DFT results

[hybrid DFT (HSE06)] SrGa4O7 in Pmn21, neutral O vacancy (site 4 of 4), 48-atom cell (remark: doubtful: the cell isn't fully relaxed): theoretical widest gap near the Fermi level = 3.496 eV, theoretical gap between filled and empty levels = 3.496 eV
[DFT-PBEsol] Ag2ZnSiS4 in Pc, O substituting for S (site 2 of 4), 1 in 16: theoretical widest gap near the Fermi level = 1.624 eV, theoretical gap between filled and empty levels = 1.624 eV [lab value: undoped Ag2ZnSiS4 (Pc): optical gap 3.28 eV (at an unstated temperature, by diffuse reflectance spectroscopy)]
[GW (G0W0@PBEsol)] Ba2PbB6O12 in R-3: theoretical widest gap near the Fermi level = 5.890 eV, theoretical gap between filled and empty levels = 5.890 eV
[hybrid DFT (HSE06)] MgIn2SnAs4 in I-42m, Ga substituting for Mg, 1 in 4: theoretical widest gap near the Fermi level = 0.493 eV, theoretical gap between filled and empty levels = 0.000 eV
[TM] S3 Se4 Te1 Zn8 in Pm, neutral interstitial Se (Seᵢ), 32-atom cell: theoretical widest gap near the Fermi level = 1.078 eV, theoretical gap between filled and empty levels = 1.078 eV
[hybrid DFT (HSE06)] Al5 As2 Ga3 P6 in Pm, neutral As-on-P antisite defect (As_P) (site 1 of 6), 32-atom cell: theoretical widest gap near the Fermi level = 2.054 eV, theoretical gap between filled and empty levels = 2.054 eV
[DFT-PBEsol] Sc3GaN4 in Pmmm, Zr substituting for Sc (site 3 of 4), 8.33% Zr: theoretical widest gap near the Fermi level = 0.259 eV, theoretical gap between filled and empty levels = 0.000 eV
[WC] Cd1 Mg1 S1 Se1 in P3m1, In substitutional on Mg (In_Mg) (next to 4 Se), 1 in 8: theoretical widest gap near the Fermi level = 1.210 eV, theoretical gap between filled and empty levels = 0.000 eV
[hybrid DFT (HSE06)] ilmenite-type LiNbO₃, Pb substitutional on Nb (Pb_Nb), 1 in 8: theoretical widest gap near the Fermi level = 3.394 eV, theoretical gap between filled and empty levels = 0.342 eV, net spin moment of the cell = 1 μB, largest spin moment on one atom = 0.191 μB [lab value: undoped LiNbO3 (ferroelectric, congruent, R3c): optical gap 3.94 eV (UV-VIS absorption)]
[PBE0] Cl2 Cs2 F4 Se1 in I4/m, Br substitutional on Cl (Br_Cl), 1 in 8: theoretical widest gap near the Fermi level = 4.451 eV, theoretical gap between filled and empty levels = 4.451 eV
[HSE06+D3(BJ)] indium gallium aluminum selenide (InGa₂AlSe₄) in P3m1, neutral Ga vacancy (V_Ga) (site 4 of 4), 48-atom cell: theoretical widest gap near the Fermi level = 1.010 eV, theoretical gap between filled and empty levels = 0.000 eV
[DSH] SrCa2Te3 in P-3m1: theoretical widest gap near the Fermi level = 2.838 eV, theoretical gap between filled and empty levels = 2.838 eV